DFT results

Within r2SCAN meta-GGA, LiAlGe in F-43m (at 300 K) is found to have a median phonon mean free path for heat conduction of 150 nm, a v_median of heat-carrying phonons of 3.6 km/s and a median lifetime of the phonons responsible for heat conduction of 31 ps.
Holes in Pb5Zr4TiO15 in Cm was studied in r²SCAN + SOC, where its Seebeck coefficient at 600 K and a carrier concentration of 1e+18 cm⁻³ equals 651 μV/K, its Seebeck coefficient at 600 K and a carrier concentration of 1e+19 cm⁻³ equals 454 μV/K, its Seebeck coefficient at 600 K and a carrier concentration of 1e+20 cm⁻³ equals 263 μV/K and its Seebeck coefficient at 600 K and a carrier concentration of 1e+21 cm⁻³ equals 109 μV/K.
Within r²SCAN + SOC, holes in La11Y5O24 in C2 is found to have a Seebeck coefficient at 300 K and a carrier concentration of 1e+18 cm⁻³ of 570 μV/K, a Seebeck coefficient at 300 K and a carrier concentration of 1e+19 cm⁻³ of 374 μV/K, a Seebeck coefficient at 300 K and a carrier concentration of 1e+20 cm⁻³ of 192 μV/K and a Seebeck coefficient at 300 K and a carrier concentration of 1e+21 cm⁻³ of 63 μV/K.
NiRhTaO6 in P4_2nm was studied in r²SCAN+U, where its energy above the hull (EAH) equals 77 meV per atom, its ρ_calc equals 7.50 g cm⁻³ and its ΔH_f (incl. SOC) equals -1.810 eV atom⁻¹.
Within r²SCAN+U+rVV10, MoBr3 in P6_3/mcm (at 600 K) is found to have a lattice heat conductivity of 1.9 W/m·K, an isotope-pure lattice thermal conductivity (LTC) of 1.9 W/m·K, a phonon thermal conductivity κ_ph in grains of size 100 nm of 1.6 W/m·K, a phonon thermal diffusivity D_ph of 1.4 mm²/s, a ρc_v of 1.37 MJ/(m³ K) and a heat-capacity-weighted anharmonic linewidth-to-frequency ratio in percent of 3.3.
Within r2SCAN meta-GGA, Ca2HfO4 in Pbam (at 600 K) is found to have an intragrain lattice thermal conductivity along a for a grain size of 100 nm of 2.6 W/m·K, a κ_L ∥ b (within one 100 nm grain) of 2.4 W/m·K and a lattice thermal conductivity along the c axis within a single 100 nm grain of 5.7 W/m·K.
Cu2MgSiS4 in Pmn2_1 was studied in r2SCAN meta-GGA, where its conduction-band Fröhlich electron–phonon coupling constant equals 0.379, its electron-polaron binding energy E_b equals 18 meV, its electron-polaron mass m_pol equals 0.30 m_e, its Fröhlich coupling constant α for holes equals 0.804, its E_b (hole polaron) equals 39 meV and its polaron effective mass m_p* (holes) equals 1.3 m_e.
SnVO4 in Cmmm was studied in r²SCAN+U, where its √⟨u²⟩ per Cartesian component for Sn at 298 K equals 0.054 Å, its √⟨u²⟩ per Cartesian component for V at 298 K equals 0.062 Å and its √⟨u²⟩ per Cartesian component for O at 298 K equals 0.070 Å.
Within HSE06 + SOC, holes in ordered MgTe0.2Se0.8 in I-4m2 is found to have a largest ratio of power factor to scattering time at 300 K of 24 ×10¹⁰ W/(m K² s), a largest ratio of power factor to scattering time at 600 K of 39 ×10¹⁰ W/(m K² s) and a largest ratio of power factor to scattering time at 900 K of 46 ×10¹⁰ W/(m K² s).
Electrons in Mg2Cd2Te3Se in C2 was studied in r²SCAN + SOC, where its largest ratio of power factor to scattering time at 300 K equals 1.6 ×10¹⁰ W/(m K² s), its largest ratio of power factor to scattering time at 600 K equals 4.4 ×10¹⁰ W/(m K² s) and its largest ratio of power factor to scattering time at 900 K equals 7.9 ×10¹⁰ W/(m K² s).
Within r2SCAN meta-GGA, delafossite CuScO2 in R-3m is found to have a (s11 + s12) at T = 0 K of 4.23 1/TPa, a s13(0 K) of -1.12 1/TPa and a s33(0 K) of 3.18 1/TPa.
AuAsTe in Pca2_1 was studied in r²SCAN + SOC (remark: The undoped crystal's own electrons and holes change the coefficient by 10 μV/K or more up to 10¹⁸ per cm³ at 600 K and up to 10¹⁹ at 900 K, and the second set's often at heavier doping and lower temperature too. Those values, of which some even have their sign reversed, hang on the gap, and on giving electrons and holes the same relaxation time. r2SCAN usually makes a gap too narrow. HSE06 gives these bands a gap of 0.72 eV), where its intrinsic carrier concentration at 300 K equals 9.7e+14 cm⁻³, its intrinsic carrier concentration at 600 K equals 5e+17 cm⁻³ and its intrinsic carrier concentration at 900 K equals 6e+18 cm⁻³.
Within r²SCAN+U, double perovskite Tb2NiMnO6 is found to have an rms displacement u_rms of Tb along [100] at T = 298 K of 0.066 Å, a root mean square displacement (RMSD) of Tb along the crystallographic b axis at 298 K of 0.061 Å, an rms displacement of Tb along c at 298 K of 0.065 Å, an rms displacement u_rms of Ni along [100] at T = 298 K of 0.061 Å, a root mean square displacement (RMSD) of Ni along the crystallographic b axis at 298 K of 0.061 Å and an rms displacement of Ni along c at 298 K of 0.059 Å.
CaZn2(PO4)2 in P-1 was studied in r2SCAN meta-GGA, where its rms displacement u_rms of P along [100] at T = 298 K equals 0.076 Å, its root mean square displacement (RMSD) of P along the crystallographic b axis at 298 K equals 0.081 Å, its rms displacement of P along c at 298 K equals 0.078 Å, its rms displacement u_rms of O along [100] at T = 298 K equals 0.103 Å, its root mean square displacement (RMSD) of O along the crystallographic b axis at 298 K equals 0.103 Å and its rms displacement of O along c at 298 K equals 0.104 Å.
Within HSE06 hybrid DFT, Sr2InOsO6 in P21/c is found to have an ε_∞ of 4.59, a refractive index of 2.14, a birefringence magnitude of 0.010, a R (below E_g) of 0.132 and an electronic part of the polarisability (α_el) of 17.1 Å³ per formula unit.
Within r²SCAN + SOC, holes in ZrCl4 in P2/c is found to have a largest ratio of power factor to scattering time at 300 K of 15 ×10¹⁰ W/(m K² s), a largest ratio of power factor to scattering time at 600 K of 23 ×10¹⁰ W/(m K² s) and a largest ratio of power factor to scattering time at 900 K of 24 ×10¹⁰ W/(m K² s).
Holes in ordered Ga0.875Al0.125As in F-43m was studied in PBEsol on HSE06 bands + SOC, where its charge-carrier drift mobility μ at a temperature of 300 K equals 410 cm2/V·s, its weighted mobility μ_w at 300 K equals 210 cm2/V·s, its carrier diffusion coefficient at 300 K equals 11 cm²/s, its transport lifetime τ_tr at 300 K equals 96 fs, its acoustic-phonon resistivity share ρ_ac/ρ to the nearest 5% equals 20 and its transport effective mass at 300 K equals 0.41 m_e.
Within HSE06 + SOC, GaSe2 in P-1 is found to have a S (undoped, highest-σ direction, 900 K) of -624 μV/K, a Seebeck coefficient α without doping (second most conductive axis, T = 900 K) of -612 μV/K and an undoped Seebeck coefficient along the third-best conducting direction at 900 K of -420 μV/K.
Within r²SCAN+rVV10, Sr4BiAsO in I4mm (at 600 K) is found to have an intragrain lattice thermal conductivity along a for a grain size of 100 nm of 0.90 W/m·K, a κ_L ∥ b (within one 100 nm grain) of 0.90 W/m·K and a lattice thermal conductivity along the c axis within a single 100 nm grain of 0.64 W/m·K.
Holes in Hg2Ge2As3P in C2 was studied in r²SCAN + SOC (remark: The undoped crystal's own electrons and holes change the coefficient by 10 μV/K or more up to 10¹⁹ per cm³ at 300 K, up to 10¹⁹ at 600 K and up to 10²⁰ at 900 K, and the second set's often at heavier doping and lower temperature too. Those values, of which some even have their sign reversed, hang on the gap, and on giving electrons and holes the same relaxation time. r2SCAN usually makes a gap too narrow. HSE06 gives these bands a gap of 0.04 eV), where its largest ratio of power factor to scattering time at 300 K equals 7.0 ×10¹⁰ W/(m K² s), its largest ratio of power factor to scattering time at 600 K equals 25 ×10¹⁰ W/(m K² s) and its largest ratio of power factor to scattering time at 900 K equals 48 ×10¹⁰ W/(m K² s).
Within r²SCAN + SOC, holes in LiGaCl4 in P2_1/c (remark: The holes are so heavy that they may hop rather than move in bands, which the calculation assumes) is found to have a Seebeck coefficient at 600 K and a carrier concentration of 1e+18 cm⁻³ of 814 μV/K, a Seebeck coefficient at 600 K and a carrier concentration of 1e+19 cm⁻³ of 615 μV/K, a Seebeck coefficient at 600 K and a carrier concentration of 1e+20 cm⁻³ of 417 μV/K and a Seebeck coefficient at 600 K and a carrier concentration of 1e+21 cm⁻³ of 222 μV/K.
LaMg8Zn4 in I4/mmm was studied in r2SCAN meta-GGA, where its temperature coefficient of resistivity at 300 K equals 0.36 % per K, its volume resistivity at 77 K equals 2.4 μΩ-cm, its electrical resistivity ρ at 300 K of a 8 nm wire oriented along the most favourable of the three axes equals 16 μΩ-cm, its current-weighted electron mean free path at 300 K equals 14 nm, its Drude lifetime τ_D at T = 300 K equals 17 fs and its κ_el at 300 K from the Wiedemann–Franz relation equals 51 W/m·K.
Holes in BaSO4 in Pnma was studied in HSE06 + SOC (remark: The holes are so heavy that they may hop rather than move in bands, which the calculation assumes), where its Seebeck coefficient at 600 K and a carrier concentration of 1e+18 cm⁻³ equals 862 μV/K, its Seebeck coefficient at 600 K and a carrier concentration of 1e+19 cm⁻³ equals 664 μV/K, its Seebeck coefficient at 600 K and a carrier concentration of 1e+20 cm⁻³ equals 466 μV/K and its Seebeck coefficient at 600 K and a carrier concentration of 1e+21 cm⁻³ equals 271 μV/K.
As measured, SiSe2 (bulk chain structure of edge-sharing tetrahedra, Ibam) has a highest zone-centre phonon of 515 cm⁻¹ (Raman). Within r²SCAN+rVV10, SiSe2 in P2_1/c (remark: without LO-TO splitting) is found to have a highest Γ-point phonon frequency of 494 1/cm.